According to SevenNet-l3i5 (machine-learned potential), ordered Sn0.75Si0.25 (space group P-4m2, No. 115) has a V/N of 31.5 Å^3/atom.

According to DFT (PBEsol), a Tl_Cd center (site 2 of 2) in Cd2InVAs4 (space group I-4, No. 82) (1 of 8 replaced) (remark: doubtful: the moment doesn't fit the electron count, so bands are partly filled on this k-mesh) has a net spin magnetization integrated over the cell of 0.704 μB and a max. atomic spin moment ms of 0.278 μB.

At the DFT (PBE) level, B2 cobalt aluminide(110) (space group Pm-3m, No. 221) (7.9 Å thin film) (remark: doubtful: it includes the strain energy of another functional's geometry) shows a surface energy σ of 2.11 J m-2.

In the lab, CdSe (P63mc) shows a volume of 28.05 Å³/atom (diffraction). According to PET-MAD-S 1.6+D3(BJ) (machine-learned potential), zinc-blende cadmium selenide has a V/N of 28.4 Å^3/atom.